DFT results

$\mathrm{Ti_{Zr}}$ (6-fold site) in Zr$_4$Ni$_2$N [Fd-3m] (1 of 16 replaced) was studied in r2SCAN meta-GGA, where its substitution energy equals 0.0 eV.

Within r2SCAN meta-GGA, a (100) film of K5Ba2Sb3 (about 9 Å thick (on the ordered crystal's own axes)) (remark: doubtful) is found to have a work function of 2.4 eV.

$\mathrm{I_{Se}}$ in rock-salt lanthanum monoselenide [Fm-3m] (1 of 16 replaced) was studied in PET-OMat-S (machine-learned potential), where its substitution energy equals 2.0 eV.

Within PET-MAD-S 1.6 (machine-learned potential), TaNbP$_2$ [Imm2] is found to have a shear modulus (Hill average) of 98.39 GPa, a Young's modulus (Hill average) of 247.4 GPa and a Poisson's ratio (Hill average) of 0.258.

Ga$_2$SeS [P3m1] was studied in HSE06@PBE, where its calculated smallest direct gap equals 1.879 eV.

Within DFT (PBEsol), ScGaN$_2$ [P4/mmm] (remark: doubtful) is found to have a density of states within about 0.4 eV of the Fermi level of 0.044 states/eV per atom.

the (11-20) KYS$_2$ surface [R-3m] (8.1 Å thick film) was studied in HSE06@PBE, where its ionization potential equals 5.4 eV.

Within PET-OMAD-S (machine-learned potential), mercury indium selenide (HgIn$_2$Se$_4$) [C2] is found to have a volume of 28 Å³/atom. In the lab, HgIn2Se4 (I-4) shows a volume of 28.00 Å³/atom (diffraction).

Within DFT (PBEsol), $\mathrm{Mg_{Li}}$ (q = 0) in LiMgPt$_4$ [P-6] (cell size N$_{atoms}$ = 36) is found to have a density of states within about 0.4 eV of the Fermi level of 0.508 states/eV per atom.

Within PBE+D3(BJ), a two-dimensional (2D) nanosheet of gallium(II) sulfide (GaS) [P-6m2] (1L nanosheet) is found to have an ionization potential of 6.3 eV. In experiments on GaS (P63/mmc), the ionisation energy is 6.5 eV.

CaHgAs [P-62m] was studied in PET-OMAD-S (machine-learned potential), where its shear modulus (Hill average) equals 9.75 GPa, its Young's modulus (Hill average) equals 27.54 GPa, its elastic constant C11 equals 65.52 GPa, its elastic constant C12 equals 57.43 GPa, its elastic constant C13 equals 34.62 GPa and its elastic constant C33 equals 87.67 GPa.

the (010) Mg$_3$ZnO$_4$ surface [C2/m] (7.5 Å thick film) was studied in rigid-ion Morse (force field), where its surface energy equals 2.0 J/m2.

AgCu$_4$Al$_5$ [Cm] was studied in SevenNet-0 (machine-learned potential), where its shear modulus (Hill average) equals 22.20 GPa and its Young's modulus (Hill average) equals 62.16 GPa.

$\mathrm{V_{Si}}$ (q = 0) in Ni$_3$RuSi$_8$ [Pm-3m] (24 atoms per supercell, pure elements as reference) was studied in PET-OMat-S (machine-learned potential), where its formation energy equals 1.6 eV.

Within r2SCAN+D3(BJ), $\mathrm{V_{Bi}}$ (q = 0) in NaBiAsBr [R3m] (cell size N$_{atoms}$ = 28) is found to have a mean outward shift of the defect site's first shell of neighbours of 0.070 Å and a largest shift of a host atom of 0.094 Å.

Within DFT (PBEsol), the (110) surface of CoAuSb4 [P2/m] (12.7 Å film) is found to have a mean distance to the nearest neighbour of 2.494 Å, a distance between the film's outermost nuclei of 10.65 Å and a shortest distance between two atoms of 2.401 Å.

Within DFT (PBE), $\mathrm{N_{O}}$ (site 4 of 8) in Cd$_3$Ga$_2$SnO$_8$ [Cm] (doped with 6.25% nitrogen) is found to have a net spin moment of the cell of 1 μB and a largest spin moment on one atom of 0.219 μB.

$\mathrm{V_{Ga}}$ (q = 0) (site 3 of 4) in In$_2$Ga$_4$AsSb$_5$ [Pm] (cell size N$_{atoms}$ = 24) was studied in r2SCAN meta-GGA, where its mean outward shift of the defect site's first shell of neighbours equals -0.510 Å and its largest shift of a host atom equals 2.137 Å.

$\mathrm{Si_{P}}$ in chalcopyrite-type NaPN$_2$ (1 of 8 replaced) was studied in DFT (PBEsol), where its lattice constant a equals 4.988 Å, its lattice constant c equals 7.080 Å, its mean distance from the doped site to its 4 nearest neighbours equals 1.722 Å and its change in volume per atom equals 1.860 %.

Within DFT (PBE), CdZn$_3$Se$_4$ [Pmm2] (+1.2% biaxial strain in the (100) plane ({110} of the parent cubic lattice)) is found to have a calculated widest gap near the Fermi level of 0.759 eV and a calculated gap between filled and empty levels of 0.759 eV. As measured, CdZn3Se4 (alloy, F-43m) has a band gap of 2.46 eV (film, 15 K, photoluminescence).

Within rev-vdW-DF2, WMo3Se8 [P-6m2] is found to have a calculated widest gap near the Fermi level of 0.811 eV and a calculated gap between filled and empty levels of 0.811 eV.

Ba2H3NO6 [P-62m] was studied in DFT (PBEsol), where its lattice constant a equals 6.891 Å and its lattice constant c equals 3.757 Å. When it is measured, a = 6.907, c = 3.803 Å (single crystal, single-crystal X-ray diffraction).

Within r2SCAN+D3(BJ), the (010) facet of strontium chloride (SrCl$_2$) [Pnnm] (13.3 Å thick film) is found to have an ionization potential of 7.9 eV.

The (11-20) facet of cesium dichloroiodide (CsICl$_2$) [R-3m] (15.0 Å thick film) was studied in DFT (PBEsol), where its electron affinity equals 3.6 eV.